First-principles data

At the DFT (PBE) level, La2MoSbTe2 (P-4m2, #115) shows a mean atomic volume of 29.4 Å3/atom.
At the DFT-LDA level, Ga4Te2SeS (P3m1, #156) (P3m1 ordering, 0% unlike pairs) shows a mean atomic volume of 25.4 Å3/atom.
At the DFT-LDA level, Ba2PSbS6 (Fm-3m, #225) shows a mean atomic volume of 22.3 Å3/atom.
According to DFT (PBEsol), Cs2PdCl6 (Fm-3m, #225) has a mean atomic volume of 29.2 Å3/atom.
At the MEAM (force field) level, MnFe7 (P2/m, #10) (+3% (001) biaxial strain) shows a mean atomic volume of 12.3 Å3/atom.
At the r²SCAN+D3(BJ) level, γ-Cu3Sn shows a mean atomic volume of 13.7 Å3/atom. Experiment gives Cu3Sn (Cmcm) a volume of 14.27 Å³/atom (293 K, diffraction).
According to DFT (PBEsol), C15 LaNi2 (Fd-3m) (-1.5% biaxial strain in the (001) plane) has a mean atomic volume of 15.6 Å3/atom. When unstrained LaNi2 (Fd-3m) is measured, the volume is 16.56 Å³/atom (diffraction).
According to DFT (PBE), Si2N2O (Cmc21) has a mean atomic volume of 12.1 Å3/atom. When it is measured, the volume is 11.76 Å³/atom (diffraction).
At the DFT (PBEsol) level, MgZn5S4Te2 (P3m1) (+1.5% biaxial strain in the (0001) plane) shows a mean atomic volume of 23.1 Å3/atom.
At the PET-OMAD-S (machine-learned potential) level, InGa2BN4 (Cm, #8) (5 GPa) shows a mean atomic volume of 10.6 Å3/atom.
At the DFT (PBEsol) level, WRu (P-6m2) shows a mean atomic volume of 14.5 Å3/atom.
At the DFT (PBE) level, Ba2InNbO6 (P4/mmm, #123) shows a mean atomic volume of 14.8 Å3/atom.
According to DFT (PBE), CoPt4Ni3Si8 (Pm) (+0.8% uniaxial strain along [001]) has a mean atomic volume of 13.8 Å3/atom.
According to GFN1-xTB (tight binding), ordered InP0.875As0.125 (Cm, #8) (-1% (010) biaxial strain) has a mean atomic volume of 26.5 Å3/atom.
According to PBE+D3, Al3NPAs (P3m1) has a mean atomic volume of 17.7 Å3/atom.
According to WC, ordered Hf0.5Zr0.5N (P4/mmm, #123) has a mean atomic volume of 11.6 Å3/atom.
According to DFT (PBE), Nb3Fe8Ga (P3m1) has a mean atomic volume of 12.9 Å3/atom.
According to DFT (PBEsol), ordered Sn0.4Si0.6 (Cm, #8) (+2% (001) biaxial strain) has a mean atomic volume of 25.9 Å3/atom.
According to r²SCAN+D3(BJ), Al2TeSe (P-6m2) has a mean atomic volume of 28.0 Å3/atom.
According to DFT (PBEsol), ilmenite-type ZnTiO3 (R-3) has a mean atomic volume of 10.3 Å3/atom.
At the PET-OMat-S (machine-learned potential) level, Ga4NAs3 (P3m1, #156) shows a mean atomic volume of 20.7 Å3/atom.
At the GFN1-xTB (tight binding) level, W3VS8 (Imm2, #44) (uniaxial [100] strain of -0.5%) shows a mean atomic volume of 16.5 Å3/atom.
According to PET-OMAD-S (machine-learned potential), ordered Hf0.5Ti0.5O2 (Pmc21, #26) has a mean atomic volume of 18.3 Å3/atom.
According to PBE+D3(BJ), Al3B5As8 (Pm) has a mean atomic volume of 16.2 Å3/atom.